Relaxed structures from a DFT study of interstitial As in TeO2 (P41212)

They can include metastable forms and reference structures, such as a clean host or a free molecule. Learned potentials proposed many of the starting structures, and made any amorphous part.

A periodic cell (AsO32Te16, charge +4, net moment 1 μB), relaxed in HSE06 with forces of up to 0.21 eV/Å left:
49
Lattice="-9.6885 0 0 0 -9.6885 0 -4.8443 -4.8443 7.7035" pbc="T T T"
O -8.016 -1.342 0.347
O -8.063 -6.187 0.388
O -3.055 -1.19 0.364
O -3.665 -6.126 0.533
O -9.033 -8.705 1.343
O -3.982 -8.658 1.3
O -4.187 -3.511 1.318
O -8.974 -3.705 1.388
As -4.617 -7.014 1.657
Te -7.802 -7.317 1.84
Te -7.422 -2.346 1.826
Te -2.654 -2.286 1.865
O -6.342 -10.375 2.426
O -5.796 -5.614 2.471
O -11.073 -10.347 2.571
Te -1.679 -7.252 2.583
O -11.269 -5.367 2.827
O -9.156 -6.739 3.028
O -3.584 -6.914 3.074
O -3.86 -11.48 3.212
O -8.643 -11.651 3.27
Te -9.691 -10.087 3.787
Te -5.08 -9.919 3.752
Te -9.893 -4.683 4.004
Te -4.957 -4.738 3.957
O -6.582 -8.48 4.311
O -11.266 -8.057 4.329
O -6.55 -3.657 4.292
O -11.32 -3.412 4.38
O -5.555 -10.969 5.234
O -5.407 -5.955 5.285
O -10.327 -10.85 5.371
O -10.409 -5.759 5.433
Te -7.115 -7.431 5.74
Te -7.098 -12.249 5.796
Te -11.924 -12.14 5.913
Te -12.087 -7.135 5.899
O -8.424 -4.166 6.159
O -13.239 -4.136 6.244
O -8.322 -8.958 6.304
O -13.091 -8.872 6.288
O -5.965 -12.859 7.136
O -5.902 -7.875 7.114
O -10.783 -7.631 7.117
O -10.827 -12.826 7.257
Te -9.509 -4.884 7.523
Te -4.788 -4.805 7.483
Te -14.378 -9.445 7.558
Te -9.665 -9.344 7.556
